Simulation summary

Compound & Symmetry & System & Theory & Remark & V/N [Å³ per atom] & lab value \\
\hline
Pd$_{2}$PtB$_{2}$ & C2 & - & HSE06 hybrid DFT & - & 12.0 & - \\
Zn$_{2}$HfSnO$_{6}$ & R3 & - & r2SCAN meta-GGA & - & 11.4 & - \\
AuCu$_{5}$ & Pmmn & - & PET-OMAD-S (machine-learned potential) & - & 12.3 & - \\
Be$_{2}$Si$_{2}$BiAs$_{3}$ & C2 & - & HSE06 hybrid DFT & - & 20.6 & - \\
SrCd5Se6 & C2/m & - & DFT (PBEsol) & - & 23.4 & - \\
La$_{5}$CoSn & P4/mmm & (001) biaxial strain, ε = -3.6% & DFT-LDA & - & 26.2 & - \\
FePd2 & Pnma & - & PET-OMat-S (machine-learned potential) & - & 14.5 & - \\
Heusler TiFe$_{2}$Si & - & - & OFR2 & - & 11.1 & - \\
Al$_{2}$SSe$_{2}$ & I4$_{1}$md & -1.2% [110] uniaxial strain & HSE06 hybrid DFT & - & 27.3 & - \\
Ag$_{7}$Cd & Fm$\bar{3}$m & - & r2SCAN meta-GGA & - & 17.6 & - \\
NaFeF$_{3}$ (sodium iron trifluoride) & Cmcm & +2% [010] uniaxial strain & DFT (PBEsol) & - & 11.5 & unstrained NaFeF3 (Cmcm): volume 11.95 Å³/atom (300 K, diffraction) \\
Tl2NbO3F & I4mm & -0.5% uniaxial strain along [100] & PET-OMat-S (machine-learned potential) & - & 17.8 & - \\
SrNiRuGe2 & I-4m2 & +0.8% biaxial strain in the (100) plane & r2SCAN-L & - & 18.9 & - \\
VZnGa & P6$_{3}$/mmc & at p = 1.5 GPa & HSE06 hybrid DFT & doubtful & 14.8 & - \\
Ba$_{3}$InO & Pm$\bar{3}$m & - & DFT-LDA & - & 31.0 & - \\
SbGaO3 & R3m & - & DFT (PBEsol) & - & 12.5 & - \\